DFT results

## AgSbS2 (Pmmm, orthorhombic), +1.6% biaxial strain in the (001) plane
DFT-PBE results
N(E) within ~0.2 eV of EF: 0.549 states/eV per atom
mean carrier speed at the Fermi energy: 5.175 10⁵ m/s

## B2 TiRu (Pm-3m), at 6 GPa
DFT-PBEsol results
N(E) within ~0.2 eV of EF: 0.253 states/eV per atom
mean carrier speed at the Fermi energy: 7.554 10⁵ m/s
temperature of fusion (T_fus): 2714 K
expt.: TiRu (Pm-3m) at ambient pressure: melting point = 2403 K

## PtNiAl3 (P3m1, trigonal)
WC results
N(E) within ~0.2 eV of EF: 0.210 states/eV per atom

## hexagonal close-packed Mg, at 1 GPa
DFT-PBE results
N(E) within ~0.2 eV of EF: 0.425 states/eV per atom
directionally averaged bare plasma frequency: 7.747 eV
ab-plane unscreened plasma frequency: 7.563 eV
unscreened plasma frequency along c: 8.102 eV
orientationally averaged ρλ figure of merit: 9.428 10⁻¹⁶ Ω m²
(ρλ)_ab: 9.711 10⁻¹⁶ Ω m²

## MoGa4 (Immm, orthorhombic), on the lattice of CrGa4
DFT-PBEsol results
N(E) within ~0.2 eV of EF: 0.567 states/eV per atom
DOS spin polarization near EF: -1.90 %
highest spin moment of any atom: 0.427 Bohr magnetons

## Li6CoSn2 (P-62m, hexagonal)
DFT-PBEsol results
remark: doubtful
N(E) within ~0.2 eV of EF: 0.621 states/eV per atom

## VSnS2Se2 (P3m1, trigonal)
r2SCAN+rVV10 results
N(E) within ~0.2 eV of EF: 0.365 states/eV per atom
DOS spin polarization near EF: 73.45 %
highest spin moment of any atom: 1.380 Bohr magnetons

## TaMoS2Se2 (P3m1), -1.5% biaxial strain in the (0001) plane
PBE+D3(BJ) results
N(E) within ~0.2 eV of EF: 0.430 states/eV per atom
ΔE vs. the undeformed cell: 7.157 meV atom⁻¹
mean in-plane stress σ∥ (positive = tensile): -3.787 GPa

## FeMn2SnO6 (R3)
DFT-PBE results
remark: not the ground state
N(E) within ~0.2 eV of EF: 0.649 states/eV per atom
DOS spin polarization near EF: -67.97 %
highest spin moment of any atom: 4.294 Bohr magnetons

## Cr3FeSi4 (R3), +3.6% biaxial strain in the (0001) plane
DFT-PBE results
N(E) within ~0.2 eV of EF: 0.788 states/eV per atom
DOS spin polarization near EF: -9.43 %
highest spin moment of any atom: 0.943 Bohr magnetons
mean in-plane stress σ∥ (positive = tensile): 12.27 GPa

## AuBiSe2 (P3m1, trigonal)
DFT-PBEsol results
N(E) within ~0.2 eV of EF: 0.259 states/eV per atom
mean carrier speed at the Fermi energy: 4.456 10⁵ m/s

## MoAs (I4_1md, tetragonal), on the lattice of NbAs
RPBE results
N(E) within ~0.2 eV of EF: 0.767 states/eV per atom
mean carrier speed at the Fermi energy: 3.256 10⁵ m/s

## TiHI (P6_3/mmc, hexagonal)
DFT-r2SCAN results
N(E) within ~0.2 eV of EF: 0.934 states/eV per atom
DOS spin polarization near EF: 100 %
highest spin moment of any atom: 1.598 Bohr magnetons

## PtReS4 (P2/m, monoclinic), at 4 GPa
LDA (VWN) results
N(E) within ~0.2 eV of EF: 0.526 states/eV per atom

## C15 LaNi2
r2SCAN+rVV10 results
N(E) within ~0.2 eV of EF: 0.536 states/eV per atom

## Hf2ZrCN2 (I4/mmm, tetragonal)
DFT-PBEsol results
N(E) within ~0.2 eV of EF: 0.246 states/eV per atom
directionally averaged bare plasma frequency: 6.537 eV
ab-plane unscreened plasma frequency: 7.286 eV
unscreened plasma frequency along c: 4.690 eV
orientationally averaged ρλ figure of merit: 10.50 10⁻¹⁶ Ω m²
(ρλ)_ab: 8.614 10⁻¹⁶ Ω m²